Q: What does PBE0 give for α-CdIn<sub>2</sub>Se<sub>4</sub>?
A: The calculated VBM–CBM gap is 2.5 eV.
Experimentally, it has a band gap of 1.55 eV (α, indirect, photoconductivity).

Task: estimate the PBEsol result for BeO<sub>4</sub>S (I-4, #82).
Answer: E<sub>f</sub> -2.0 eV per atom
When it is measured, the formation enthalpy is -1197 kJ/mol, or -2.068 eV/atom (298 K).

Task: estimate the r2SCAN result for zinc blende SZn (F-43m, #216) (pressure: 3 GPa).
Answer: calculated VBM–CBM gap 2.7 eV
Experiment gives SZn (sphalerite, F-43m) at ambient pressure a band gap of 3.6 eV (at Γ).

Q: What does PBEsol give for In4PAsSb2 (P3m1)?
A: The bulk modulus is 50 GPa.

Task: estimate the PBE result for Ti<sub>5</sub>Mn<sub>2</sub>Os<sub>21</sub> intermetallic (P-3m1, #164).
Answer: average volume per atom 14 A^3/atom

Task: estimate the PBEsol result for the titanium vanadium oxide TiVO<sub>4</sub> (P-42<sub>1</sub>m, #113).
Answer: average volume per atom 10 A^3/atom

Task: estimate the r2SCAN result for BaPb3 (R-3m) (-0.75% biaxial strain in the (0001) plane).
Answer: electronic DOS in a window of about ±0.4 eV centered on the Fermi energy 0.470 states/eV per atom and avg. in-plane stress (+ = tension) -0.487 GPa

Task: estimate the revTPSS result for InAlBi<sub>2</sub> intermetallic (Pmmm, #47).
Answer: electronic DOS in a window of about ±0.2 eV centered on the Fermi energy 0.443 states/eV per atom and Fermi velocity averaged over the Fermi surface 9.771 10⁵ m/s

Q: What does rev-vdW-DF2 give for Ge<sub>2</sub>Se<sub>3</sub>Sn<sub>2</sub>Te (Pm, #6)?
A: The average volume per atom is 27 A^3/atom.

Task: estimate the PBEsol result for the tantalum niobium carbide Ta<sub>3</sub>Nb<sub>2</sub>C<sub>5</sub> (C2/m, #12).
Answer: average volume per atom 11 A^3/atom

Task: estimate the PBE result for the lithium zinc cadmium phosphide Li<sub>2</sub>ZnCdP<sub>2</sub> (P-4m2, #115) (-2% [100] uniaxial strain).
Answer: cell length c 5.979 angstrom, density 4.062 g/cm³, ⟨d<sub>NN</sub>⟩ 2.529 angstrom, shortest Zn–neighbor distance in the first coordination shell 2.484 angstrom, largest Zn–ligand distance in the first coordination shell 2.519 angstrom and mean transverse strain ε<sub>trans</sub> 0.421 %

Task: estimate the PET-OMat-S (machine-learned potential) result for the zirconium iridium cobalt germanide ZrIrCo<sub>5</sub>Ge<sub>6</sub> (Cmm2, #35).
Answer: E<sub>f</sub> -0.3 eV per atom

Q: What does PBEsol give for Sn2SbBr (P-6m2)?
A: The average volume per atom is 31 A^3/atom.

Q: What does RPBE give for Pt3Fe (Pm-3m) (on the lattice of Ni3Fe)?
A: The electronic DOS in a window of about ±0.2 eV centered on the Fermi energy is 1.028 states/eV per atom, the Fermi velocity averaged over the Fermi surface is 3.916 10⁵ m/s, the electron spin polarization in an energy window around E<sub>F</sub> is -42.90 % and the maximum spin magnetic moment on a single atom is 2.764 μ_B.
Experimentally, unstrained Pt3Fe (Cu3Au type, Pm-3m) has an ordered moment of 3.3 μB (for Fe, atomically ordered, neutron diffraction).

Q: What does PBE give for the zinc hafnium titanium oxide Zn<sub>2</sub>HfTiO<sub>6</sub> (C2/m, #12) (remark: without LO-TO splitting)?
A: The maximum zone-center phonon frequency (no LO-TO splitting) is 738 cm^-1.

Q: What does PBE give for the magnesium manganese vanadium oxide MgMn<sub>3</sub>V<sub>4</sub>O<sub>12</sub> (Im-3, #204)?
A: The density is 4.791 g/cm³, the ⟨d<sub>NN</sub>⟩ is 1.996 angstrom, the cell length a is 7.401 angstrom and the average Mg-site bond length (12 nearest neighbors) is 2.613 angstrom.

Task: estimate the LDA result for IrCoAl<sub>2</sub> intermetallic (Fm-3m, #225).
Answer: electronic DOS in a window of about ±0.2 eV centered on the Fermi energy 0.400 states/eV per atom and Fermi velocity averaged over the Fermi surface 3.666 10⁵ m/s

Task: estimate the PBE result for LuYAl2O6 (P4/mmm) (at 16 GPa).
Answer: average volume per atom 9 A^3/atom

Task: estimate the HSE06@PBE result for BaN<sub>8</sub>Si<sub>4</sub>Sr<sub>3</sub> (Cm, #8).
Answer: calculated VBM–CBM gap 4.0 eV

Task: estimate the SevenNet-l3i5 (machine-learned potential) result for Ga4P3N (Cm) (-1.2% biaxial strain in the (010) plane).
Answer: average volume per atom 18 A^3/atom

Q: What does HSE06@PBE give for the indium aluminum nitride InAlN<sub>2</sub> (P3m1, #156)?
A: The calculated E<sub>g</sub> (direct) is 2.083 eV.
As measured, Al0.5In0.5N (alloy, wurtzite, P63mc) has an optical gap of 2.56 eV (film, sputtered on sapphire, degenerate n-type 10^20-10^21 cm-3, Burstein-Moss shifted).

Task: estimate the PET-OMat-S (machine-learned potential) result for the zirconium titanium niobium nitride ZrTi<sub>3</sub>NbN<sub>5</sub> (I4mm, #107) (biaxial ε<sub>∥</sub> = +1.5%, (001) plane).
Answer: average volume per atom 11 A^3/atom

Task: estimate the PBEsol result for cubic O<sub>2</sub>Zr (Fm-3m, #225).
Answer: calculated E<sub>g</sub> (direct) 3.800 eV
As measured, O2Zr (monoclinic, P21/c) has a smallest direct gap of 5.3 eV (electron energy loss spectroscopy).

Task: estimate the LDA result for the scandium aluminum oxide ScAlO<sub>3</sub> (R3m, #160).
Answer: hole effective mass m<sub>h</sub>* harmonically averaged over directions 1.140 m_0